* HfTiS4 (Pmn2_1): PBEsol atomic volume 21.1 Å3/atom
* Zr3In (Pmmm): PBEsol atomic volume 21.7 Å3/atom; vs measured: Zr3In (Pm-3m): volume 22.18 Å³/atom (diffraction)
* Ni4Al (I4/m): PBEsol atomic volume 10.8 Å3/atom
* monoclinic AlGaO3 (C2/m): LDA atomic volume 10.0 Å3/atom
* InAl2GaP3As (Amm2): HSE06 atomic volume 22.3 Å3/atom
* Hf2Ge (I4/mcm): LDA atomic volume 18.4 Å3/atom
* HfScAu8Zn2 (P-1): HSE12s atomic volume 17.6 Å3/atom
* huanzalaite (magnesium tungstate), (001) biaxial strain, ε = +2%: r2SCAN atomic volume 11.2 Å3/atom; vs measured: unstrained MgWO4 (P2/c): volume 10.98 Å³/atom (diffraction)
* Cu2MgCl4 (P-42m): MS-B86bl atomic volume 23.5 Å3/atom
* LaPbSbO6 (P312): r2SCAN atomic volume 14.9 Å3/atom
* Y2CoPtB (P4/mmm): PET-OMat-S (machine-learned potential) atomic volume 18.6 Å3/atom
* AgBiS (Pnma): r2SCAN atomic volume 28.4 Å3/atom
* La2NiO2 (I4/mmm): r2SCAN (remark: doubtful: the cell's symmetry or starting geometry may have kept it from a lower structure) atomic volume 17.0 Å3/atom
* MgAlGaSnAs4 (I-4): N12 atomic volume 24.6 Å3/atom
* LaLi5F8 (I-4m2): r2SCANh+SOC atomic volume 10.9 Å3/atom
* mercurous nitrite (HgNO2) (P2_1/c), under 6 GPa: HSE06+D3(BJ) atomic volume 13.1 Å3/atom
* Zr2Si2SeS (P4mm): SCAN+rVV10 atomic volume 17.9 Å3/atom
* GaAl2NP2 (Cm): r2SCAN atomic volume 16.5 Å3/atom
* Ba2SrRuO6 (I4/m), (001) biaxial strain, ε = -1%: SOGGA11 (remark: not the ground state) atomic volume 16.0 Å3/atom
* Sc2HfN3 (Immm): r2SCAN+SOC atomic volume 11.4 Å3/atom
* GeO2 (I41/amd): rigid-ion Morse (force field) atomic volume 10.2 Å3/atom; vs measured: GeO2 (P42/mnm): volume 9.26 Å³/atom (diffraction)
* Mg3Cd3Se5Te (P3m1), -1.6% uniaxial strain along [0001]: LDA (remark: doubtful: the cell isn't fully relaxed) atomic volume 27.6 Å3/atom
* BaRaSe2 (P4/mmm), m/n superlattice, m = 1, n = 1: PBEsol+SOC atomic volume 36.8 Å3/atom
* KRhSe2 (R3m), (0001) biaxial strain, ε = +1.5%: HSE12 atomic volume 23.2 Å3/atom